At the DFT (LDA) level, Sc2In3GaN6 (space group Cm, No. 8) (-1.2% (001) biaxial strain) (remark: doubtful) shows a hole mass (harmonic mean over directions) of 0.850 m_e.

According to DFT-PBEsol, Ge2ZrHfO6 (space group P4/mmm, No. 123) has a hole mass (harmonic mean over directions) of 1.614 m_e.

At the DFT (LDA) level, Ge3SiO8 (space group C2, No. 5) (+1% (001) biaxial strain) shows a hole mass (harmonic mean over directions) of 2.458 m_e, an energy relative to the unstrained cell of 0.055 meV/atom and a mean in-plane stress, positive in tension of 0.384 GPa.

At the DFT-PBE level, Cd2HgZnS4 (space group P3m1) shows a hole mass (harmonic mean over directions) of 0.263 m_e, a shear modulus (Hill average) of 18.50 GPa, a Young's modulus (Hill average) of 49.92 GPa, an elastic constant C11 of 77.72 GPa and an elastic constant C12 of 43.40 GPa.

At the DFT-r2SCAN level, cubic CsPbBr3 (space group Pm-3m, No. 221) (ε_[110] = +3%, uniaxial) shows a hole mass (harmonic mean over directions) of 0.180 m_e, an energy relative to the unstrained cell of 1.841 meV/atom and a uniaxial stress, positive in tension of 0.499 GPa. Measurements on unstrained CsPbBr3 (Pnma) find a hole mass of 0.26 m_e (angle-resolved photoelectron spectroscopy).

According to GLLB-SC, cubic perovskite BaTiO3 (ε_[110] = +1%, uniaxial) (remark: doubtful) has a hole mass (harmonic mean over directions) of 1.615 m_e.

At the AM05 level, GaVO4 (space group Cmmm, No. 65) (in the unit cell of AlVO4) shows a hole mass (harmonic mean over directions) of 1.688 m_e.

According to DFT-PBEsol, In3AlO6 (space group R32, No. 155) (remark: doubtful) has a hole mass (harmonic mean over directions) of 3.266 m_e.